Simulation summary

Crystal, Symmetry, System, expt., Method, Remark, Result
Hg3As4O12I2, P-1, -, -, r²SCAN+rVV10, -, energy of formation -1.06 eV/atom
tetragonal NbO2 (niobium dioxide), I4_1/amd, (001) facet, -, r2SCAN, -, surface energy 0.93 J/m2
tetragonal RbNaNi2Rh2AlSi3 (001) surface, P4mm, non-spin-polarized, -, r²SCAN+rVV10, -, surface energy 0.19 J/m2
orthorhombic TaMnSi, Pnma, -, -, r2SCAN, -, density 10.53 g/cm³; energy above competing phases -79 meV/atom; cohesive energy 5.84 eV/atom; states at Fermi level 0.25 per eV per atom
chalcopyrite silver aluminum selenide, -, -, band gap 2.55 eV, HSE06, -, calculated band gap 2.35 eV
tetragonal MgS (magnesium sulfide), P4mm, -, MgS (Fm-3m): formation enthalpy -346 kJ/mol (298.15 K), r2SCAN, -, energy of formation -1.62 eV/atom
rhombohedral Ac2AsP, R-3m, -, -, a fit to the RPA's screening (on r²SCAN's bands), -, inverse range of the screening 1.23 Å⁻¹
monoclinic Ga3Al4SbAs6 (211) surface, C2, -, -, r2SCAN, may be polar, surface energy 0.82 J/m2